Calculated properties

r2SCAN+SOC gives substitutional Ag on the Rh site (Ag_Rh) (9-fold site) in SnRhZr (P-62c) (1 out of 12) (remark: doubtful: it includes the strain energy of another functional's geometry) an energy of substitution of 2.43 eV.
DFT-r2SCAN predicts that neutral Na on the Au site (Na_Au) in TiAu3NaTe4 (P-43m) (36-atom supercell) has an avg. 1NN radial relaxation around the defect (+ outward, − inward) of 0.182 Å and a maximum host-atom displacement Δr_max of 0.271 Å.
WC predicts that TiZr2Ga2 (P4/mbm) has a magnetic moment per atom of 0.29 μB/atom.
MACE-MPA-0 (machine-learned potential) gives the (11-20) surface of Co2PtNiCu4 (P3m1) (6.4 Å film) a surface energy σ of 1.71 J m-2.
DFT-HSE06 gives SnPd6Sb2(10-10) surface (P-62m) (12.9 Å thick layer) (remark: doubtful: it includes the strain energy of another functional's geometry) a surface energy σ of 1.05 J m-2.
DFT-PBEsol predicts that Zn2Au2Pt3Pd (I4mm) has a heat of formation of -0.29 eV/atom.
DFT-PBEsol gives Ti3HfSi4(010) surface (Pmc2_1) (10.1 Å thick layer) an E_vac − EF of 4.04 eV.
TM gives BiAg2BaAs (P4/nmm) (remark: doubtful: it includes the strain energy of another functional's geometry) a heat of formation of -0.48 eV/atom.
DFT-HSE06 gives the (100) surface of Cs4RhO4 (I4/m) (8.6 Å film) (remark: not the ground state) a surface energy σ of 0.29 J m-2.
DFT-HSE06 gives PbSr3Te4(110) surface (P4/mmm) (6.6 Å thick layer) a calculated band gap Eg of 2.38 eV.
DFT-HSE06 predicts that tetragonal SrHfO3 (I4/mcm) has an average volume per atom of 13.6 Å³/atom.
DFT-r2SCAN predicts that a neutral vacant Sr site (Va_Sr) in HfLa2SrO6 (R3) (40-atom supercell) has an avg. 1NN radial relaxation around the defect (+ outward, − inward) of 0.108 Å and a maximum host-atom displacement Δr_max of 0.351 Å.
optPBE-vdW predicts that substitutional Li on the Ag site (Li_Ag) (site 3 of 3) in Cu2Ag5 (I4/mmm) (1 out of 25) (remark: doubtful: it includes the strain energy of another functional's geometry) has an energy of substitution of -0.60 eV.
EAM (force field) gives Co2PtTi (P2_1/m) an elastic-constant Debye temperature TD of 285.4 K.
Stillinger-Weber (force field) predicts that Zn6HgCdTe7Se (Cm) has a transverse elastic wave velocity in the polycrystal of 1.838 km/s and an elastic-constant Debye temperature TD of 200.1 K.
DFT-r2SCAN predicts that Mg3Ir2PdIn3 (P-62m) has a N(E) within ~0.2 eV of EF of 0.355 states/eV per atom.
r2SCAN+D3(BJ) gives HgMgS2(11-20) surface (R-3m) (7.9 Å thick layer) an ionisation energy of 6.30 eV.
B3PW91 predicts that PbBa3O4 (P4mm) has a calculated band gap Eg of 3.53 eV.
DFT (LDA) gives substitutional Br on the O site (Br_O) (site 3 of 4) in orthorhombic lanthanum tantalate (1 out of 16) (remark: doubtful: it includes the strain energy of another functional's geometry) an energy of substitution of 5.41 eV.
PBEsol+DMFT gives BaRh2In (P63/mmc) a largest screened d-shell local moment in the paramagnetic phase of 0.115 Bohr magnetons, a largest instantaneous d-shell moment m_inst of 1.133 Bohr magnetons and a quasiparticle mass enhancement of 1.199.
TM gives Fe substituting for Cu in stannite Cu2ZnSiTe4 (I-42m) (1 in 8) a cell spin magnetic moment of 3.005 Bohr magnetons and a maximum local spin moment of 2.620 Bohr magnetons.
rVV10 predicts that GaAl5In2Te3SeS4 (Cm) has a directional harmonic mean hole mass ⟨1/mh*⟩⁻¹ of 0.315 m_e and a mixing energy relative to In2Al5GaTe4S4 and In2Al5GaSe4S4 in the Cm structure of 4.685 meV/atom.
DFT-PBEsol predicts that ZrSc5Sb6 (C2/m) has a N(E) within ~0.4 eV of EF of 0.303 states/eV per atom, a GH of 40.04 GPa, a Hill-averaged Young's modulus of 102.3 GPa, a Poisson's ratio (Voigt–Reuss–Hill average) of 0.278, a vL (polycrystal) of 4.672 km/s and a transverse elastic wave velocity in the polycrystal of 2.593 km/s.
DFT-r2SCAN gives InVSbF6 (P3) a maximum local spin moment of 2.360 Bohr magnetons.
r2SCAN+rVV10 gives Ag2RhSr4 (C2/m) a N(E) within ~0.2 eV of EF of 0.570 states/eV per atom.
DFT-r2SCAN predicts that Zr2HfCN2(110) surface (I4/mmm) (9.1 Å thick layer) has an avg. NN distance rNN of 2.203 Å, an extent of the slab's atomic coordinates along the surface normal of 7.005 Å and a closest atom–atom distance of 2.102 Å.
r2SCAN+D3(BJ) predicts that a neutral vacant Se site (Va_Se) (site 2 of 3) in Sn3TiS5Se3 (P1) (24-atom cell, μi = μi(pure element)) has a defect formation energy of 1.59 eV.
DFT (LDA) predicts that HgCu2SiS2Te2 (Fmm2) (remark: doubtful: it includes the strain energy of another functional's geometry) has a heat of formation of -0.24 eV/atom.
DFT-HSE06 predicts that Nb2Se(100) surface (C2/m) (6.9 Å thick layer) has an E_vac − EF of 3.78 eV.
mBEEF predicts that substitutional Sb on the P site (Sb_P) in Ti4CP2N (P-3m1) (1 out of 8) (remark: doubtful: it includes the strain energy of another functional's geometry) has an energy of substitution of 2.18 eV.
DFT-PBEsol gives ruthenium dioxide (P4_2/mnm) a unit-cell edge length a of 4.461 Å and a length of lattice vector c of 3.088 Å. Measurements on RuO2 (P42/mnm) find a = 4.492, c = 3.106 Å (rutile, 295 K).
HISS gives CrLi2NaO4(100) surface (I-42m) (10.0 Å thick layer) a magnetic moment per atom of 0.12 μB/atom.